Simulation summary

formula; space group; case; functional; result; experimental value
Cd2Bi2S4IBr; Cm; +3.6% (001) biaxial strain; GGA-PBEsol; V/N 26 Å³ per atom; -
LaAlS3; I-4m2; in the unit cell of LaAlSe3; HSE; calculated smallest direct gap 0.954 eV; -
GaBNAs; P-6m2; -; PBE+D3(BJ); conduction-band effective mass 0.29 m_0; -
ZrTi3N4; Cmmm; -; r²SCAN; V/N 10 Å³ per atom; -
In2Al4N3Sb3; P3m1; pressurized to 4 GPa; rVV10+SOC; calculated E_gap 0.0 eV; -
PbSiCSn; P3m1; -; r²SCAN; V/N 22 Å³ per atom; -
CdGe2CuO4; P4mm; pressurized to 1 GPa; LAK; DOS within ~0.2 eV of E_F 0.129 states/eV per atom; -
Sr3NBi; Pm-3m; -; CHGNet 0.3.0 (machine-learned potential); "G_Hill 7.49 GPa; Young's modulus (Voigt–Reuss–Hill average) 20.85 GPa; elastic modulus C11 45.12 GPa; elastic modulus C12 25.93 GPa; elastic modulus C44 6.34 GPa; Poisson's ratio (Hill) 0.393"; -
Cd2GeSiN4; Pc; -; SevenNet-0 (machine-learned potential); V/N 13 Å³ per atom; -
hexagonal yttria; P-3m1; -; PBE0; calculated E_gap 6.6 eV; Y2O3 (bixbyite, Ia-3): band gap = 5.5 eV
Mg3Al2N4; C2/c; -0.75% (010) biaxial strain; GGA-PBEsol; static ε_r 15; -
Ge2BiGaTe5; P3m1; -; DFT-LDA; heat of formation -0.1 eV atom⁻¹; -